Calculated properties

## FeCoAl3 (Cmmm)
r2SCAN meta-GGA results
largest atomic moment: 0.71 μB
magnetisation: 0.00 T
size of the spin polarisation at Fermi level: 0.00 %

## Co2As2O5 (P-1)
r2SCAN+U results
remark: the magnetic order is undecided
largest atomic moment: 2.60 μB
magnetisation: 0.29 T
lead of parallel spins over the best other order: -3 meV per magnetic atom

## Ga3VO6 (Pna21)
r2SCAN+U results
largest atomic moment: 1.46 μB
magnetisation: 0.00 T
lead of parallel spins over the best other order: -61 meV per magnetic atom

## Tc3VTi6O20 (I4_1md)
r2SCAN+U results
largest atomic moment: 1.61 μB
magnetisation: 0.15 T
lead of parallel spins over the best other order: -50 meV per magnetic atom

## FeVO4 (Cc)
r2SCANh results
largest atomic moment: 3.86 μB
magnetisation: 0.00 T
lead of parallel spins over the best other order: -126 meV per magnetic atom
measured: FeVO4 (P-1): ordered moment = 4.51 μB (for Fe, the largest of three sites, along the ellipse's major axis, at 2 K, by neutron diffraction)

## Ni23La6 (Fm-3m)
r2SCAN meta-GGA results
remark: the magnetic order is undecided
largest atomic moment: 0.45 μB
magnetisation: 0.14 T
size of the spin polarisation at Fermi level: 27 %
lead of parallel spins over the best other order: 1 meV per magnetic atom

## Be6Cu3Co5 (P4/mmm)
r2SCAN meta-GGA results
remark: the magnetic order is undecided
largest atomic moment: 2.00 μB
magnetisation: 0.00 T
size of the spin polarisation at Fermi level: 0.00 %
lead of parallel spins over the best other order: -1 meV per magnetic atom

## Hf6Nb2Mn11 (R-3m)
r2SCAN meta-GGA results
largest atomic moment: 3.15 μB
magnetisation: 0.08 T
size of the spin polarisation at Fermi level: 8 %

## Co3B2 (Pmmn)
r2SCAN meta-GGA results
largest atomic moment: 2.09 μB
size of the spin polarisation at Fermi level: 28 %

## Fe2CdOTe3 (Pmc2_1)
r2SCAN meta-GGA results
largest atomic moment: 3.08 μB
magnetisation: 0.00 T
lead of parallel spins over the best other order: -370 meV per magnetic atom

## Ba4H7 (P6_3/mmc)
r2SCAN meta-GGA results
remark: the magnetic order is undecided
largest atomic moment: 0.04 μB
magnetisation: 0.06 T
size of the spin polarisation at Fermi level: 35 %

## FeRbSiO4 (P312)
r2SCAN meta-GGA results
largest atomic moment: 3.60 μB
magnetisation: 0.00 T
lead of parallel spins over the best other order: -183.9 meV per magnetic atom

## Hf3V8Mn (P-4m2)
DFT (PBEsol) results
largest atomic moment: 2.05 μB
magnetisation: 0.00 T
size of the spin polarisation at Fermi level: 0.00 %
lead of parallel spins over the best other order: -5 meV per magnetic atom

## TbFeO3 (R3c)
r2SCAN meta-GGA results
remark: 4f moments left out
largest atomic moment: 3.76 μB
magnetisation: 0.00 T
lead of parallel spins over the best other order: -291 meV per magnetic atom
measured: TbFeO3 (Pnma): ordered moment = 8.6 μB (for Tb, 1.5 K); TbFeO3 (orthorhombically distorted perovskite, Pnma): saturation magnetisation = 0.0137 T

## Al2NbTi2 (Immm)
r2SCAN meta-GGA results
remark: the magnetic order is undecided
largest atomic moment: 0.21 μB
magnetisation: 0.00 T
size of the spin polarisation at Fermi level: 0.00 %
lead of parallel spins over the best other order: 0.0 meV per magnetic atom

## Mn2VS4 (C2/m)
r2SCAN+rVV10 results
remark: the magnetic order is undecided
largest atomic moment: 4.21 μB
magnetisation: 0.66 T
size of the spin polarisation at Fermi level: 67 %

## Sc3O5 (P1)
r2SCAN meta-GGA results
remark: the magnetic order is undecided
largest atomic moment: 0.33 μB
magnetisation: 0.02 T
lead of parallel spins over the best other order: 0.0 meV per magnetic atom

## V2Fe4CaO12 (R3m)
r2SCAN+U results
largest atomic moment: 3.83 μB
magnetisation: 0.00 T
lead of parallel spins over the best other order: -202 meV per magnetic atom

## Pd3CoSe4 (P4_2/m)
r2SCAN meta-GGA results
largest atomic moment: 1.21 μB
magnetisation: 0.00 T
lead of parallel spins over the best other order: -34 meV per magnetic atom

## chlormanganokalite (potassium hexachloromanganate(II))
r2SCAN+U+rVV10 results
remark: the magnetic order is undecided
largest atomic moment: 4.51 μB
magnetisation: 0.00 T
lead of parallel spins over the best other order: 0.0 meV per magnetic atom

## Co4Si3 (P21)
r2SCAN meta-GGA results
remark: the magnetic order is undecided
largest atomic moment: 2.05 μB
magnetisation: 0.33 T
size of the spin polarisation at Fermi level: 41 %
lead of parallel spins over the best other order: 0.0 meV per magnetic atom

## HfMnCu2S4 (Pc)
r2SCAN+rVV10 results
largest atomic moment: 4.00 μB
magnetisation: 0.00 T
lead of parallel spins over the best other order: -80 meV per magnetic atom

## Mo2O2BrCl5 (P2_1)
r2SCAN+U+rVV10 results
largest atomic moment: 0.43 μB
magnetisation: 0.00 T
lead of parallel spins over the best other order: -1 meV per magnetic atom

## CuZnCoFeS4 (P21)
r2SCAN+rVV10 results
largest atomic moment: 3.10 μB
magnetisation: 0.00 T
size of the spin polarisation at Fermi level: 0.00 %